First-principles data

compound, space group, functional, average volume per atom [A^3/atom], measured
hexagonal MoTlTe, "P6_3/mmc, hexagonal", r2SCAN+rVV10, 26.8, -
CdTeF6, R-3, r²SCAN, 16.3, -
monoclinic HgY2F7, "C2/m, monoclinic", PBE, 14.1, -
tetragonal AuRh5Sc2B2, "P4/mmm, tetragonal", r²SCAN, 14.1, -
orthorhombic Co2YEuO6, "Pmc2_1, orthorhombic", r²SCAN, 10.4, -
monoclinic Al2Li2SiTe6, "Cc, monoclinic", r2SCANh, 31.3, -
trigonal MnY2Li3As4, "P-3m1, trigonal", PBE, 20.5, -
tetragonal Ir2NaAs2, "I4/mmm, tetragonal", r²SCAN, 19.8, -
Tl3SbTeSe2, Cm, r2SCAN+rVV10, 32.2, -
cubic FeMnVGe, "F-43m, cubic", r²SCAN, 13.0, -
tetragonal Cr2CsS2, "I4/mmm, tetragonal", PBE, 22.1, -
rhombohedral thallium tetrathiophosphate, "R3m, rhombohedral", r²SCAN, 26.4, Tl3PS4 (Pnma): volume 26.53 Å³/atom (diffraction)
cubic Bi4Pt3Pa3, "I-43d, cubic", r²SCAN, 24.9, -
hexagonal Ni3W3SiP2, "P-62m, hexagonal", r²SCAN, 12.3, -
hexagonal IrMnSi, "P-62m, hexagonal", r²SCAN, 14.0, -
V2CoH6, Immm, r²SCAN, 6.3, -